## CaRh2Al2(100) surface in P4/nmm, film thickness 8.5 Å
r2SCAN+rVV10 results
theoretical E_gap: 0.00 eV

## Mn3AlTe6 in P1
HSE06 hybrid DFT results
maximum site-projected spin moment: 4.266 Bohr magnetons

## GdO2 in C2/m
r2SCAN meta-GGA results
maximum site-projected spin moment: 6.916 Bohr magnetons

## CoSn2 (cobalt distannide) in I4/mcm, substitutional sodium impurity at the cobalt site, substitution level 1/8
DFT (PBEsol) results
density of electronic states g(E) within roughly 0.4 eV on either side of the Fermi level: 0.575 states/eV per atom

## UCo(110) surface in I213, film thickness 13.2 Å
DFT (PBEsol) results
surface formation energy: 2.27 J/m^2

## chalcopyrite ZnSiSb2(110) surface, film thickness 6.4 Å
optB88-vdW results
remark: doubtful
vacuum work function: 4.83 eV

## K4ZnBi2 in C2221
HSE06 hybrid DFT results
theoretical largest eigenvalue gap in the neighborhood of the Fermi level: 0.913 eV
theoretical E_gap (HOMO-LUMO): 0.913 eV

## RbCo3O6, (010) film, roughly 13 angstroms thick, using the ordered phase's crystallographic axes, outermost cobalt atoms replaced by rhodium
HSE06 hybrid DFT results
net spin moment: 0.20 μB per atom

## Ru2PtNiAl4 in P4mm
DFT (PBEsol) results
volume per atom: 13.1 Å³/atom

## Hf5TaFe4(110) surface in P4/mmm, film thickness 4.4 Å
DFT (PBEsol) results
theoretical E_gap: 0.00 eV

## NiO in I4/mmm
SCAN+rVV10 results
theoretical E_gap: 0.88 eV
observed: NiO (phase not stated): band gap = 3.7 eV (from high-temperature measurements, conductivity and photoconductivity)

## W2MoSiC4(11-20) surface in P3m1, film thickness 4.7 Å
DFT-LDA results
remark: doubtful: it includes the strain energy of another functional's geometry
surface formation energy: 2.21 J/m^2

## Pb4Cd2Te3Se3 in C2
HSE06 hybrid DFT results
remark: doubtful: the cell and its end members may not have kept one structure
mixing energy relative to Pb2CdSe3 and Pb2CdTe3 in the Immm structure: 11.19 meV atom⁻¹

## SrRuNiO6 in P312
r2SCAN meta-GGA results
net spin moment: 0.22 μB per atom

## Ti4MnSe8 in I-4m2, neutral V(Se) (3-fold site), 26-site supercell, all Δμ = 0 relative to the elemental phases
HSE06 hybrid DFT results
remark: doubtful: it includes the strain energy of another functional's geometry
energy of formation: 1.83 eV

## CaLa2HfO6 in P21/c, (010) surface, 11.9 Å film
HSE06 hybrid DFT results
theoretical lowest direct bandgap: 4.653 eV

## Cr23C6 in Fm-3m, Be substituting for Cr (12-fold site), 1 in 23
revTPSS results
remark: doubtful: it includes the strain energy of another functional's geometry
substitution energy: -0.93 eV

## MgO in Ibam, neutral V(O) (site 1 of 3), Mg-rich environment, 48 atoms per supercell
PET-OMAD-S (machine-learned potential) results
energy of formation: 1.28 eV

## YbNi4P2 in P42/mnm
DFT (PBEsol) results
volume per atom: 12.3 Å³/atom
observed: volume = 12.75 Å³/atom (diffraction)

## TaIr2 in Cmmm, (010) surface, 12.0 Å film
SCAN+rVV10 results
vacuum work function: 5.30 eV

## Ca3IrIn3Ge2 in P-62m
DFT (PBEsol) results
density of electronic states g(E) within roughly 0.2 eV on either side of the Fermi level: 0.620 states/eV per atom

## In4Ga2AsSb5 in P3m1
r2SCAN meta-GGA results
a: 4.472 Å
lattice constant c: 22.17 Å

## InAl3O6 in Cm
r2SCAN meta-GGA results
avg. distance from Al to its 6 NNs: 2.003 Å

## ScTe in P4/nmm
HSE06 hybrid DFT results
remark: doubtful: it includes the strain energy of another functional's geometry
heat of formation: -1.28 eV per atom

## Ga4Al4PAs7 in R3, neutral V(As) (site 1 of 3), 32-site supercell, all Δμ = 0 relative to the elemental phases
HSE06 hybrid DFT results
remark: doubtful: it includes the strain energy of another functional's geometry
energy of formation: 2.85 eV

## Ga5Al3P5As3 in Pm, Si(P) (site 5 of 5), 1-in-10 replacement
r2SCAN meta-GGA results
substitution energy: 1.48 eV

## TaW4Mo3 in Pmmm
BEEF-vdW results
density of electronic states g(E) within roughly 0.4 eV on either side of the Fermi level: 0.462 states/eV per atom

## Mn2FePtNi2(110) surface in P4mm, film thickness 7.7 Å
HSE06 hybrid DFT results
theoretical E_gap: 0.00 eV

## LuNiGa2 in Cmcm
HISS results
theoretical E_gap: 0.00 eV

## FrKI2(10-10) surface in R-3m, film thickness 9.0 Å
HSE06 hybrid DFT results
surface formation energy: 0.18 J/m^2

## Tl2MnCl2Br4(101) surface in I4/mmm, film thickness 11.4 Å
r2SCAN meta-GGA results
surface formation energy: 0.08 J/m^2

## Ta3Mo4Cr in P4/mmm, Co(Cr), 1-in-4 replacement
DFT (PBEsol) results
density of electronic states g(E) within roughly 0.4 eV on either side of the Fermi level: 0.639 states/eV per atom
degree of spin polarisation around EF: 0.68 %
net spin magnetic moment per cell: 1.515 Bohr magnetons
maximum site-projected spin moment: 1.222 Bohr magnetons